DFT results

Formula & Space group & System & Method & Remark & Result & experiment \\
\hline
TiCrGaC & P-6m2 & - & DFT (r2SCAN) & - & Curie temperature 358 K; magnon bandwidth 401 meV & - \\
CsIrTeO$_6$ & Imma & - & r2SCAN shifted to the HSE06 gap & - & direct absorption at 589 nm 44 per μm & - \\
MgHg$_2$ & I4/mmm & - & DFT (r2SCAN) & - & field gradient Vzz (Hg) -18.2 ×10²¹ V/m²; field gradient's asymmetry (Hg) 0.00 & - \\
cobalt disulfide (CoS$_2$) & Pa$\bar{3}$ & - & DFT (r2SCAN) & - & colour CIELAB (a*) 1; colour CIELAB (b*) -3; colour CIELAB (C*) 3 & - \\
SrZn2O3 & Immm & Co on Zn's site & r2SCAN with HSE06 band edges & further charges may be stable & classical barrier to nonradiative capture (hole capture at charge 0) 0.13 eV & - \\
CsAg3S2 & C2/m & - & HSE06 + SOC & - & undoped Seebeck coefficient (best conducting, 900 K) -14 μV/K & - \\
Pd$_2$AuO$_4$ & I4$_1$/a & - & DFT (r2SCAN) & - & field gradient Vzz (Au) 2.86 ×10²¹ V/m²; field gradient's asymmetry (Au) 0.00; quadrupole coupling size (Au) 37.8 MHz; highest NQR line (Au) 18.9 MHz & - \\
Zn$_4$P$_6$N$_{12}$S & I$\bar{4}$3m & S antisite on the Zn site (S$_{Zn}$) & r2SCAN with HSE06 band edges & - & transition level above valence band (+3/+2) 0.13 eV & - \\
arsenene monolayer on a Mg(10$\bar{1}$0) electrode & - & - & r2SCAN+rVV10 & - & change of vacuum level on adding the sheet 0.410 eV & - \\
Ruddlesden–Popper Ca$_3$Mn$_2$O$_7$ & Cmc2$_1$ & - & DFT (r2SCAN) & - & Neel temperature 67 K; mean field temperature 123 K; Curie Weiss temperature -172 K & Néel temperature = 112 K (from the magnetic susceptibility, on a polycrystal) \\
TiZn$_5$ & Immm & - & DFT (r2SCAN) & With all its spins parallel, the crystal lies 0.42 meV per spin above this order in r2SCAN, which is far more than in the model. So its spins don't follow the model, and none of these values can be relied on & Curie Weiss temperature 363 K & - \\
Cs2MnInCl6 & R-3m & - & r2SCAN+U+rVV10 shifted to the HSE06 gap & - & refractive index at 589 nm 1.33 & - \\
UCu$_2$Si$_2$ & I4/mmm & - & DFT (r2SCAN) & - & states at the Fermi level 0.44 per eV per atom & - \\
Ge$_3$As$_2$Te$_6$ & R3m & free holes & r2SCAN + SOC & The undoped crystal's own electrons and holes change the coefficient by 10 μV/K or more up to 10²⁰ per cm³ at 300 K, up to 10²⁰ at 600 K and up to 10²⁰ at 900 K, and the second set's often at heavier doping and lower temperature too. Those values hang on the overlap, and on giving electrons and holes the same relaxation time. r2SCAN can close a real gap. HSE06 gives these bands no gap & Seebeck coefficient at 600 K (doping 1e+21 per cm³) 32 μV/K & - \\
Cs$_6$ScS$_4$ & P6$_3$mc & - & r2SCAN+rVV10 & - & magnetic moment 0.00 μB/atom & - \\
skutterudite Ge$_3$Ir$_2$S$_3$ & - & interstitial H atom (H$_{i}$) & DD-RSH-CAM & - & transition level above valence band (+1/-1) 0.18 eV; transition level below conduction band (+1/-1) 1.25 eV & - \\
permingeatite (Cu$_3$SbSe$_4$) & - & neutral vacancy on the Sb sublattice (V$_{Sb}$), antimony chemical potential at its upper limit & DFT (r2SCAN) & ends as Cu on Sb's site beside a vacancy of Cu & formation energy 1.23 eV & - \\
Y$_4$Bi$_3$ & I$\bar{4}$3d & - & DFT (r2SCAN) & - & Curie temperature 479 K; mean field temperature 728 K; Curie Weiss temperature 728 K & - \\
Na$_3$NpI$_7$ & Cm & - & r2SCAN+rVV10 & - & energy above hull 75 meV/atom & - \\
MnZn$_{15}$ & P$\bar{6}$m2 & - & r2SCAN + SOC & - & orbital moments (spins along c, Mn) 0.013 μB; orbital moments (spins along a, Mn) 0.011 μB & - \\
BaAgAu$_4$ & F$\bar{4}$3m & 197Au Mössbauer spectrum & DFT (r2SCAN) & - & quadrupole splitting (Au) -2.65 mm/s; field gradient Vzz (Au) -25.0 ×10²¹ V/m²; field gradient's asymmetry (Au) 0.00 & - \\
NiPt$_5$Cu$_6$ & Immm & - & DFT (r2SCAN) & - & field gradient Vzz (Ni) 3.97 ×10²¹ V/m²; field gradient's asymmetry (Ni) 0.16; quadrupole coupling size (Ni) 15.6 MHz; highest NQR line (Ni) 7.81 MHz & - \\
Na$_5$CoO$_2$S & P4/mmm & - & DFT (r2SCAN) & - & energy above hull 0.0 meV/atom & - \\
LaPt2ZnGa & I-4m2 & - & DFT (r2SCAN) & - & field gradient Vzz (Pt) -17.6 ×10²¹ V/m²; field gradient's asymmetry (Pt) 0.51 & - \\
MgAu$_2$F$_8$ & C2/m & 197Au Mössbauer spectrum & r2SCAN+rVV10 & - & quadrupole splitting (Au) -3.22 mm/s; field gradient Vzz (Au) -30.3 ×10²¹ V/m²; field gradient's asymmetry (Au) 0.09 & - \\
Ba$_2$SrAu$_2$ & P4/mbm & - & DFT (r2SCAN) & - & field gradient Vzz (Au) -2.26 ×10²¹ V/m²; field gradient's asymmetry (Au) 0.88; quadrupole coupling size (Au) 29.9 MHz; highest NQR line (Au) 16.8 MHz & - \\
berthierite (FeSb$_2$S$_4$) & - & - & DFT (r2SCAN) & - & rms displacement at 298 K (Fe, a) 0.116 Å; rms displacement at 298 K (Fe, b) 0.115 Å; rms displacement at 298 K (Fe, c) 0.112 Å; rms displacement at 298 K (Sb, a) 0.121 Å; rms displacement at 298 K (Sb, b) 0.096 Å; rms displacement at 298 K (Sb, c) 0.111 Å & - \\
MnAl$_3$ & I4/mmm & - & r2SCAN + SOC & - & orbital moments (spins along c, Mn) 0.017 μB; orbital moments (spins along a, Mn) 0.016 μB & - \\
Te$_{0.53}$As$_{0.47}$ glass & - & - & DFT (r2SCAN) & - & static dielectric constant 19.994 & - \\
Bi$_3$TaO$_7$ & P$\bar{1}$ & native Ta interstitial (Ta$_{i}$), defect formation energy minimized over growth conditions & r2SCAN with HSE06 band edges & further charges may be stable & formation energy with Fermi level in mid gap 3.31 eV & - \\
rhombohedral RbYS$_2$(10$\bar{1}$1)/cubic SiC$_2$N$_4$(110) stack & - & - & r2SCAN+rVV10 & - & work of separation 0.17 J/m²; shortest distance across 3.07 Å & - \\
lanthanum hypophosphite (La(H$_2$PO$_2$)$_3$) & P$\bar{1}$ & electrons as charge carriers & HSE06 + SOC & - & highest power factor over relaxation time (300 K) 12 ×10¹⁰ W/(m K² s); highest power factor over relaxation time (600 K) 14 ×10¹⁰ W/(m K² s); highest power factor over relaxation time (900 K) 15 ×10¹⁰ W/(m K² s) & - \\